According to r2SCAN, KPt4CdSi2 (I-42m, #121) has a calculated band gap of 0.00 eV.
At the r2SCAN level, RbHf6N7 (P3m1) shows a magnetic moment of 0.00 μB/atom.
According to GW (G0W0 from r2SCAN), antiperovskite Ca3PN (Pnma, #62) (start: r²SCAN) has a calculated band gap of 2.50 eV.
According to a learned potential (on structures that it relaxed and DFT didn't), Ca3Al2Ge3O12 garnet (ion: H, by: interstitial, directions: 3) has a migration barrier for interstitial H in all three directions, by a learned potential of 0.60 eV.
At the HSEsol level, Na3Mo3Sb2As (P21/m, #11) shows a volume of 22.3 Å³/atom.
According to r2SCAN+U, Y3CuO6 (P-1) has a formation energy of -3.12 eV/atom.
According to r2SCAN+U, WBO4 (I41/amd, #141) has a bulk modulus of 277 GPa.
At the r2SCAN+rVV10 level, Mg8Al11Sn8As27 (I-4) shows a volume of 25.4 Å³/atom.
At the r2SCAN level, MgGa2SiN4(110) surface (I-42m, #121) shows a surface energy of 2.15 J/m2.
According to r2SCAN, the (10-17) surface of AgAl4 (R-3m) has a surface energy of 0.94 J/m2.
According to r2SCAN, Cs2PdGeO4(101) surface (P42/m, #84) has an ionization potential of 2.74 eV.
According to r2SCAN+D4, SbAs7S6 (Pm) has a bulk modulus of 10 GPa.
At the r2SCAN+rVV10 level, the (110) surface of LiCl·H2O (Cmcm) shows a surface energy of 0.17 J/m2.
At the HSE06 level, K2NiF4-type Rb2MgF4 (I4/mmm) shows a calculated band gap of 8.74 eV.
At the r2SCAN level, CaGaAlGe (P-3m1) shows a calculated band gap of 0.00 eV.
At the r2SCAN+rVV10 level, CdZn3O4(120) surface (Pmn21, #31) shows a surface energy of 1.25 J/m2.
At the r2SCAN+rVV10 level, SrCa(SO4)2 (Amm2, #38) shows a bulk modulus of 66 GPa.
According to r2SCAN, h-ScN has a density of 3.66 g/cm³ and a cohesive energy of 6.47 eV/atom. Experimentally, ScN (cubic, Fm-3m) has a density of 4.21 g/cm³ (theoretical density). Experimentally, ScN (rock-salt, Fm-3m) has a cohesive energy of 6.7 eV per atom.
According to r2SCAN, the (11-1) surface of ZnBePN3 (Cc) has a surface energy of 2.01 J/m2.
At the r2SCAN+U ΔSCF, scaled to measurement level, Rb2LiLaH6 (Fm-3m, #225) shows an estimated energy of Ce³⁺'s lowest 4f-5d absorption of 2.10 eV.
At the the study of adsorption in BEEF-vdW (on RPBE's structures) level, PdTi4Te8(0001) surface (P3m1, #156) (slab: large) shows a spread of the adsorption energy of Cl over BEEF-vdW's ensemble of 0.11 eV.
According to r2SCAN, BaIr2S4 (P21/m, #11) has a magnetic moment of 0.00 μB/atom.
At the r2SCANh level, Ca8Ge15OsO40 (Pm, #6) (remark: the magnetic order is undecided) shows a largest atomic moment of 0.94 μB and a magnetisation of 0.03 T.
According to r2SCAN, HfZrN2IBr (P2) has a bulk modulus of 29 GPa.
According to r2SCAN, KGeNbO5 (P-1) has a shear modulus of 47 GPa and a Young's modulus of 114 GPa.
According to r2SCAN, Rh (Amm2) has a volume of 14.8 Å³/atom. In experiments on Rh (Fm-3m), the volume is 13.75 Å³/atom (diffraction).
According to r2SCAN, FeCo6Ni (P-6m2, #187) has a largest atomic moment of 2.87 μB, a magnetisation of 1.91 T, a size of the spin polarisation at Fermi level of 62 % and a lead of parallel spins over the best other order of 129 meV per magnetic atom.
According to r2SCAN, H_i in PmCrO3 (Pnma, #62) (remark: 4f moments left out) has a binding energy of one added H atom of -2.56 eV, a volume that one added H atom takes up of 8.7 Å³ and a change of the cell's net moment with one H atom added of 1 μB.
At the r2SCAN level, Lu17Ga18ZrO53N (P3m1, #156) shows a density of 8.05 g/cm³, an energy above competing phases of 26 meV/atom and a cohesive energy of 6.08 eV/atom.
According to r2SCAN+rVV10, Hf2GeTe2 (P-3c1) has a volume of 26.6 Å³/atom.
According to r2SCAN, Zr3Mo2N6 (P-6m2, #187) has a bulk modulus of 284 GPa.
At the r2SCAN+rVV10 level, LaAsS (Pnma, #62) (temperature: 300) shows a lattice thermal conductivity along c at 300 K by the Boltzmann equation in r2SCAN of 3.41 W/(m K).